Simulation summary

crystal & space group & system & expt. & theory & remark & result \\
\hline
an adlayer of Cp on Al/Ni-terminated NiAl(110) & - & 1.64 nm² cell & - & rev-vdW-DF2 & at best metastable in rev-vdW-DF2 & electron work function at a surface coverage of 4.9 nm⁻² 4.29 eV; Bader net charge per adsorbed species (mean) at 4.9/nm² -0.65 e \\
SOBr + O⁺ + 2e⁻ channel in the electron ionization of gas-phase SO$_{2}$Br & - & - & - & CCSD(T)//ωB97X-D3(BJ) & not checked against measurements & thermochemical threshold at 0 K 17.20 eV \\
sulfur at the Σ3 (110) twist boundary in body-centered cubic molybdenum & - & most stable site, one solute atom per 0.84 nm² & - & r²SCAN & - & shortest S-Mo distance from the solute 2.52 Å; net Bader charge of the S solute -1.09 e; Voronoi cell volume of the S solute 15.1 Å^3 \\
gaseous Pt(iPr-amd)2 & - & iPr-amd: N,N'-diisopropylacetamidinato & - & PBE0-D3(BJ) & - & dipole moment of the molecule, μ 0.74 D; HOMO energy level -4.71 eV; calculated E$_{gap}$ (HOMO-LUMO) 4.48 eV; zero-point energy (ZPE) 1287.6 kJ/mol; standard molar entropy S°_m(298 K) 746 J/(mol K); ω of the strongest IR band (harmonic) 1577 cm^-1 \\
Al(CH$_{3}$)ClF on the γ-TiAl(110) surface terminated by Al & - & - & - & rev-vdW-DF2 & - & shortest bond between an Al atom of the adsorbate and an Al atom of the surface 2.82 Å; closest Al(ads)–Ti(surf) contact 2.84 Å; closest Cl(ads)–Al(surf) contact 2.37 Å; closest F(ads)–Al(surf) contact 1.87 Å; internal Al-C bond length of the adsorbate 1.97 Å; internal C-H bond length of the adsorbate 1.10 Å \\
a Si dangling bond (backed by three N) near the interface of SiO2 on Si3N4 (model 2) & - & 2.4 Å into the amorphous Si3N4 from interface 2 & - & HSE06 & one site in one model; this method missed its lab check & vertical trap level E$_{T}$ − E$_{V}$(a-Si$_{3}$N$_{4}$) for charge +1 → 0 3.04 eV; ionic relaxation energy in charge state 0 after a vertical transition from charge state +1 1.93 eV; vertical trap level E$_{T}$ − E$_{V}$(a-Si$_{3}$N$_{4}$) for charge 0 → +1 -0.37 eV; ionic relaxation energy in charge state +1 after a vertical transition from charge state 0 1.48 eV; ΔQ (+1/0) 2.6 amu^½ Å \\
non-crystalline In-Ga oxide of metal composition In:Ga = 1:1 & - & Ga atom (bonded to 4 O; to 5 O without the defect; 2.51 Å from the defect) at an O vacancy (charge 0; the missing O was bonded to 3 Ga; nearest metals Ga at 1.5 Å, Ga at 1.7 Å, Ga at 2.5 Å, In at 3.0 Å and Ga at 3.3 Å) & - & HSE06 on r2SCAN geometries & such values missed their lab check; a learned potential made the glass & ⁷¹Ga C_Q 28.2 MHz \\
bare (110)-oriented tungsten surface & - & O atom (bonded to C and Si, and to W of the surface) of intact adsorbed SiMe3(OMe), coverage 0.88 per nm² & - & RPBE ΔSCF on r2SCAN+rVV10 geometries & its lab check passed, but had no case like this & oxygen 1s electron binding energy below the Fermi level after calibration against a single experimental peak 532.95 eV \\
non-crystalline In-Zn oxide of metal composition In:Zn = 1:1 & - & O atom (neighbours Zn at 2.01 Å (which has 4 O), In at 2.12 Å (5 O), In at 2.24 Å (5 O)), defect-free, quenched sample 1, 1 eV broadening, energy scale calibrated to ZnO's measured peak & - & LAK with a full core hole on r2SCAN geometries & such values missed their lab check; a learned potential made the glass & O K-edge XANES onset energy at σ = 0.25 Mb 531.00 eV; centre of gravity of the oxygen K-edge X-ray absorption spectrum over 528–548 eV 538.21 eV; location of the 1st of 2 maxima in the O K-edge absorption cross-section 532.5 eV; O K-edge NEXAFS peak energy (2nd peak out of 2) 537.8 eV \\
CH3CHCHC adsorbed on Ir(111) & - & - & - & rev-vdW-DF2 & - & closest C(ads)–Ir(surf) contact 1.99 Å; longest intra-adsorbate C-C bond length 1.52 Å; d$_{max}$(C-H) within the adsorbate 1.11 Å \\
Al2O3 & R-3c & corundum-type structure, in biaxial tension in (10-10), equal strains in the plane, free along its normal & - & r²SCAN & - & stiffness of the softest long-wavelength acoustic mode at 6% biaxial strain 47.0 GPa; stiffness of the softest long-wavelength acoustic mode at 8% biaxial strain 3.0 GPa \\
interstitial N in a stack of monoclinic HfO2(001) between TaN(001) electrodes & - & 2.2 Å from the electrode's outer plane at interface 1, 7.5×10¹³ per cm² & - & LAK & one site in one model; includes another atom's leaving its site; includes a wider rearrangement of the stack; another form of the defect shifts it differently; only its sign was checked against measurements & ΔΦ$_{e}$, positive for increasing effective work function -0.02 eV \\
hydroxylated (101) face of α-cristobalite SiO$_{2}$ with 4.9 OH nm⁻² present as single silanols & - & band of the bend of OH bonded to Si (mixed with the motion of the slab's own bonds; Si-O stretch of OH bonded to Si; 2 modes per cell) at the reacting site before the step O-H* + InMe3 → O-InMe2* + CH4, 1.6 nm² cell & - & rev-vdW-DF2 & such values missed their lab check in r2SCAN+rVV10 & intensity-weighted ⟨ν̃_harm⟩ 976 cm^-1 \\
o-HfO$_{2}$ & Pca2$_{1}$ & chromium replacing hafnium & - & HSE06 & less sure for a partly filled d or f shell; a charge may not be stable; the host's gap may be too narrow; this method missed its lab check & trap level E$_{t}$ − E$_{v}$ (2+/1+) 0.22 eV; trap depth E$_{c}$ − E$_{t}$ (2+/1+) 5.86 eV \\
hydroxylated tetragonal SrTiO3(001), SrO-ended, with 3.3 OH that bridge two Sr and 3.3 lattice OH per nm² & - & etch step *Sr + *OH + HI(g) → *Sr-I + H2O(g) (HI turning OH into H2O, with its I going to Sr), 1.21 nm² cell & - & r2SCAN+rVV10 & the surface is metastable, as it has a lower form & zero-point vibrational energy correction to the overall reaction energy, separated reactants to separated products 0.10 eV \\
an O vacancy near the interface of Si4O5N2 on Si(001) & - & 0.8 Å into the amorphous Si4O5N2 from interface 1, total charge +1, reaction: among the atoms of Si-H-Si, a step that breaks Si-H and forms N-H & - & r²SCAN & one path at one site in one model; not checked against measurements & energy of reaction (final minus initial state) 1.42 eV \\
Ta$_{2}$Co & I4/mcm & - & a = 6.116, c = 4.969 Å (diffraction) & r²SCAN & - & cell parameter a 6.080 Å; c-axis lattice parameter 4.966 Å \\
NiSi & Pnma & random distribution of P on the Si sublattice, 12.0 per 100 lattice sites, or 24% of the Si sites, atoms at rest, averaged over directions & - & PBEsol + Kubo-Greenwood & not checked against measurements & residual resistivity ρ$_{0}$ 25.9 uOhm cm; residual resistivity per unit defect concentration 2.2 μΩ cm per % of sites \\
Ruddlesden-Popper Sr3Ti2O7 with 2 K for Sr and 2 Ta for Ti in 2 formula units & - & lowest arrangement found, stress-free, space group C2, the ideal Ruddlesden-Popper cell's axes a ≤ b & - & PBEsol on r2SCAN+rVV10 geometries & not checked against measurements & average BEC of Ta along a 7.75 e; average Ta Born charge Z* parallel to b 7.75 e; Born effective charge along c averaged over all Ta ions 5.91 e; average BEC of Ti along a 6.59 e; average Ti Born charge Z* parallel to b 6.58 e; Born effective charge along c averaged over all Ti ions 5.10 e \\
gaseous AlCl2(NEtMe)⁻ & - & doublet, anion of: dichloro(ethylmethylamido)aluminium & - & ωB97X-D3(BJ) & - & distance from the aluminum centre to a ligand chlorine atom 2.212 Å; Al–N interatomic distance 1.830 Å; ∠Cl–Al–Cl 109 deg; Cl–Al–N angle 107 deg \\
amorphous InGaZnO4 & - & Ga atom (bonded to 4 O; 2.41 Å from the defect) at interstitial H (charge +1; as a hydroxyl; nearest metals Ga at 2.3 Å, Ga at 2.4 Å, Zn at 2.6 Å, Zn at 2.6 Å and Ga at 2.9 Å) & - & r²SCAN & not checked against measurements; a learned potential made the glass; without the cell's charged background, about 0.2 eV higher per unit of positive charge; with the core hole its sign may differ & initial-state Ga 1s core-level binding energy shift relative to the Ga average in the defect-free film -0.20 eV; initial-state gallium 1s core-electron binding energy minus that of the same atom without the defect 0.22 eV \\
W on Si's site in free-standing monolayer WSi2N4 & - & - & - & r2SCAN+rVV10 & not checked against measurements & formation energy when neutral (from bcc W and diamond-structure Si) 5.30 eV \\
amorphous Si$_{3}$N$_{4}$ surface with 4.3 NH$_{2}$ nm⁻² and 4.3 NH nm⁻² & - & reaction WF6 → WF5* + F* at a full inhibitor layer of acetylacetone (enol) (bound by Hacac + NH2* → C5H7O2* + NH3; 3.4 per nm²), 1.16 nm² cell, gas at 10 Pa & - & transition-state theory on optB88-vdW//r2SCAN+rVV10 & not checked against measurements; from a constrained structure, not a true saddle; its edge-sharing tetrahedra may be unusually reactive; one patch of a glass that a learned potential made; the slab has a lower form; with estimated vibrations & Arrhenius activation energy for reaction from the adsorbed state (400 °C) 1.60 eV; log10 of the rate constant from the adsorbed state in s⁻¹ at 400 °C 0.7; log10 k$_{r}$ (reverse reaction, k$_{r}$ in s⁻¹) at 400 °C 6.2; log10 of the site-normalised forward rate (s⁻¹) at 400 °C, reverse step neglected -8.4 \\
single silicon atom on a suspended graphene membrane with one carbon atom missing & - & - & - & transition-state theory on rev-vdW-DF2 on r2SCAN+rVV10 geometries & not checked against measurements; only between two bound sites, not for getting free; rough, by a factor of ten or more; no tunnelling & log_10[k(25 °C)/s⁻¹] for crossing the sheet-penetration barrier from the site where it lands -3.9; log_10[k(400 °C)/s⁻¹] for crossing the sheet-penetration barrier from the site where it lands 5.4 \\
CF$_{2}$C(O)CHC(CF$_{3}$)O(ads) → CF$_{3}$CCHC(CF$_{2}$)O(ads) + O(ads) on Al-terminated θ-phase CuAl$_{2}$(001) & - & - & - & harmonic transition-state theory on rev-vdW-DF2 & this method missed its lab check on barriers; further bonds break past the saddle & lg(k$_{fwd}$/s⁻¹) at 200 °C 10.4; lg(k$_{fwd}$/s⁻¹) at 300 °C 10.9; lg(k$_{fwd}$/s⁻¹) at 400 °C 11.2; log10 k$_{b}$ (s⁻¹ per site, unit coverages) at 300 °C -2.7 \\
SiFI(ads) on Mo$_{3}$Si(110) with Si termination & - & - & - & rev-vdW-DF2 & - & shortest bond between an Si atom of the adsorbate and an Si atom of the surface 2.38 Å; closest Si(ads)–Mo(surf) contact 2.44 Å; closest I(ads)–Mo(surf) contact 2.97 Å; internal F-Si bond length of the adsorbate 1.62 Å; internal Si-I bond length of the adsorbate 2.61 Å \\
clean m-ZrO$_{2}$($\bar{1}$11) & - & etch step HCl(g) → Cl (on 1 Zr) + H (on 1 O) (HCl splitting its H-Cl bond, starting over Zr and O), 1.33 nm² cell & - & RPBE//r2SCAN+rVV10 & not checked against measurements & reaction energy relative to the separated reactants -1.21 eV \\
gas-phase dissociative electron attachment e⁻ + TiCl(OMe) → Ti(OMe)⁻ + Cl & - & - & - & r2SCAN-D4//ωB97X-D3(BJ) & not checked against measurements & thermochemical threshold at 0 K 4.74 eV \\
gas-phase reaction GaH2(OH) → GaH + H2O & - & - & - & transition-state theory on ωB97M(2)//PBE0-D3(BJ) & not checked against measurements & log10 of the high-pressure-limit unimolecular rate constant k∞ in s⁻¹ at 200 °C -14.0; log10 of the high-pressure-limit unimolecular rate constant k∞ in s⁻¹ at 300 °C -9.1; log10 of the high-pressure-limit unimolecular rate constant k∞ in s⁻¹ at 400 °C -5.7 \\
NaCl-type MgO with 4 Be substituted for Mg per 16 formula units & - & one quasi-random cell, (001) film at +2% biaxial strain, space group P1, pseudocubic axes a ≤ b & - & LDA & the same calculation in r2SCAN+rVV10 missed its lab check; r2SCAN+rVV10 missed a lab check of how strain shifts anatase's soft mode & soft-mode frequency along the a axis 379 cm^-1; soft-mode frequency ω$_{s}$ in the b direction 379 cm^-1; soft-mode frequency (E ∥ c) 525 cm^-1; fractional soft-mode contribution to ε$_{ion}$ along a 0.19; relative contribution of the soft mode to the lattice dielectric constant along b 0.14; soft-mode fraction of the ionic dielectric constant along c 0.08 \\
rutile TiO$_{2}$ with 2 Er_Ti and 1 V_O per 16-f.u. cell & - & lowest arrangement found, stress-free, space group P1, the ideal rutile cell's axes a ≤ b, single domain at 0 K and fixed strain & - & LDA & the same calculation in r2SCAN+rVV10 missed its lab check; the rutile cell can't hold a distortion that may lower it; the cell is polar, so this may be a frozen ferroelectric's response; undoped rutile TiO2 comes out much too soft & average static dielectric constant 99.6; static dielectric tensor component ε$_{aa}$ 62.7; b-axis static dielectric constant 57.9; c-axis static dielectric constant 178 \\
gas-phase reaction Zn(C2H5)Cl → Zn(C2H5) + Cl & - & - & - & ωB97M(2)//PBE0-D3(BJ) & not checked against measurements & Δ$_{r}$H(298 K) 454.0 kJ/mol \\